{"compound": "fct FePt", "measured": "FePt (L1_0 tetragonal, P4/mmm): bulk modulus = 231 GPa (300 K, high-pressure synchrotron powder XRD)", "method": "r²SCAN", "d ln M/d ln V": 0.36, "inverse volume compressibility [GPa]": 219}
{"compound": "NaAu₃Ge", "space_group": "Pa-3, no. 205", "method": "HSE", "calculated bandgap [eV]": 0.00}
{"compound": "WTeO₆", "space_group": "R-3, no. 148", "method": "r²SCAN", "m_n* parallel to the (001) plane [m₀]": 0.64, "electron mass parallel to the c-axis [m₀]": 0.62}
{"compound": "Cu₂ZnSnSe₃S", "space_group": "Cm, no. 8", "method": "r²SCAN", "Cu 3d PDOS at E_F (states/eV/Cu atom)": 0.004, "Zn 3d PDOS at E_F (states/eV/Zn atom)": 0.00, "Sn 5s PDOS at E_F (states/eV/Sn atom)": 0.00, "Sn 5p PDOS at E_F (states/eV/Sn atom)": 0.00, "Se 4p PDOS at E_F (states/eV/Se atom)": 0.003, "S 3p PDOS at E_F (states/eV/S atom)": 0.002}
{"compound": "LaGa₄", "space_group": "I4/mmm, no. 139", "method": "r²SCAN", "Fermi-level density of states [per eV per atom]": 0.30}
{"compound": "Li2AcRhH8", "space_group": "P-3m1", "method": "r²SCAN", "valence-band separation E_v1 − E_v2 [eV]": 0.20}
{"compound": "Ho₃Rh₃Ga₈", "space_group": "Immm, no. 71", "method": "r²SCAN", "ρλ along the worst axis [×10⁻¹⁶ Ω m²]": 29.7}
{"compound": "Ni₂PdTe₃", "space_group": "P2₁/m, no. 11", "method": "r2SCAN+rVV10", "unscreened Drude ħω_p [eV]": 3.26, "minimum unscreened ħω_p over polarizations [eV]": 2.69, "energy of the lowest plasmon mode [eV]": 17.20, "plasmonic FOM (−Re ε/Im ε) at 633 nm": 0.62, "solar absorptance at zero transmittance [%]": 40, "light transmittance τ_v of a 10 nm layer [%]": 39}
{"compound": "Sc₈Ru₂Ga", "space_group": "Imm2, no. 44", "system": "99Ru Mössbauer effect", "method": "r²SCAN", "isomer shift (IS) at the Ru site relative to Ru metal [mm/s]": 0.16, "signed quadrupole coupling constant (QCC) of Ru [mm/s]": 0.52, "V_zz at the Ru nucleus [×10²¹ V/m²]": 6.65, "EFG asymmetry parameter η at the Ru site": 0.50}
{"compound": "Tl₄ZrS₄", "space_group": "P-1, no. 2", "method": "r2SCAN+rVV10 shifted to the HSE06 gap", "calculated absorption threshold measured from the band-gap energy [eV]": 0.23, "direct-transition absorption onset at α = 10 × 10⁴ cm⁻¹ [eV]": 2.59, "direct absorption coefficient at 589 nm [per μm]": 0.00, "ideal PCE at 0.5 μm absorber thickness (direct transitions only) [%]": 15.1}
{"compound": "portlandite Ca(OH)₂", "measured": "refractive index = 1.574 (at 589 nm), size of the birefringence = 0.029 (portlandite, optically negative)", "method": "r2SCAN+rVV10 shifted to the HSE06 gap", "long-wavelength index of refraction": 1.59, "optical dielectric constant": 2.51, "real refractive index (589 nm)": 1.60, "birefringence Δn at long wavelengths": 0.015, "birefringence at 589 nm": 0.021, "Abbe number": 59}
{"compound": "NaAgAl₂S₄", "space_group": "I-42m, no. 121", "method": "r²SCAN", "magnitude of the S quadrupole coupling constant [MHz]": 15.8, "maximum sulfur nuclear quadrupole resonance (NQR) frequency [MHz]": 8.14}
{"compound": "CaLaCuS₃", "space_group": "Pnma, no. 62", "method": "r²SCAN", "mean atoms-in-molecules (AIM) basin volume for Ca [Å3]": 13.7, "mean atoms-in-molecules (AIM) basin volume for La [Å3]": 20.4, "mean atoms-in-molecules (AIM) basin volume for Cu [Å3]": 13.4, "mean atoms-in-molecules (AIM) basin volume for S [Å3]": 26.7}
{"compound": "Ta₂WCr", "space_group": "P4/mmm, no. 123", "method": "r²SCAN", "unscreened Drude ħω_p [eV]": 6.20, "minimum unscreened ħω_p over polarizations [eV]": 5.04, "energy of the lowest plasmon mode [eV]": 22.99, "solar absorptance at zero transmittance [%]": 38, "light transmittance τ_v of a 10 nm layer [%]": 22, "bandwidth of hyperbolic dispersion [eV]": 0.00}
{"compound": "BaNi3FeO8", "space_group": "C2/m", "method": "r2SCAN+U", "calculated minimum direct band gap [eV]": 1.06}
{"compound": "NiRh3In4", "space_group": "I4/mmm", "method": "r²SCAN", "⟨q_Bader⟩(Ni) [e]": -0.26, "⟨q_Bader⟩(Rh) [e]": -0.73, "⟨q_Bader⟩(In) [e]": 0.61}
{"compound": "C₈H₁₀Br₂N₆O₂Zn", "space_group": "P-1, no. 2", "method": "r2SCAN+rVV10", "⟨q_Bader⟩(Zn) [e]": 1.15, "⟨q_Bader⟩(C) [e]": 0.90, "⟨q_Bader⟩(O) [e]": -1.27, "⟨q_Bader⟩(N) [e]": -1.33, "⟨q_Bader⟩(H) [e]": 0.35, "⟨q_Bader⟩(Br) [e]": -0.64}
{"compound": "HfZr₂Si₂", "space_group": "P4/mbm, no. 127", "method": "r²SCAN", "reflectivity for light of wavelength 450 nm [%]": 42, "reflectivity for light of wavelength 550 nm [%]": 48, "reflectivity for light of wavelength 633 nm [%]": 51, "reflectivity for light of wavelength 650 nm [%]": 50}
{"compound": "Sc₃Mo", "space_group": "Pnma, no. 62", "method": "r²SCAN", "Re(ε) at 633 nm": -0.52, "dielectric loss factor ε″ at 633 nm wavelength": 29}
{"compound": "Rb₃Ge₂Br₅Cl₂", "space_group": "I4/mmm, no. 139", "method": "r2SCAN + SOC", "r2SCAN+SOC band gap [eV]": 0.92}
{"compound": "Na4FeO4", "space_group": "P-1", "method": "r²SCAN", "Fe–O nearest-neighbor distance [Å]": 1.78, "Na–O nearest-neighbor distance [Å]": 2.28}
{"compound": "ScPdAu", "space_group": "Cmcm, no. 63", "method": "r²SCAN", "σ_abs/V for a small spherical nanoparticle in water at λ = 400–700 nm [μm²/μm³]": 19, "σ_abs/V for a small spherical nanoparticle in water at λ = 700–1350 nm [μm²/μm³]": 7.0}
{"compound": "PaHS₂", "space_group": "R3m, no. 160", "method": "r2SCAN+rVV10 shifted to the HSE06 gap", "long-wavelength index of refraction": 2.81, "optical dielectric constant": 7.90, "real refractive index (589 nm)": 3.15, "birefringence Δn at long wavelengths": 0.352, "birefringence at 589 nm": 0.488, "direct-transition absorption onset at α = 1 × 10⁴ cm⁻¹ [eV]": 2.68}
{"compound": "Cs₃KAu₂Bi₂", "space_group": "Pm, no. 6", "method": "r2SCAN+rVV10", "energy above hull (E_hull) [meV/atom]": 9, "cohesive energy (E_coh) [eV per atom]": 2.52, "crystal density [g/cm³]": 6.38, "SOC-corrected formation energy [eV per atom]": -0.497}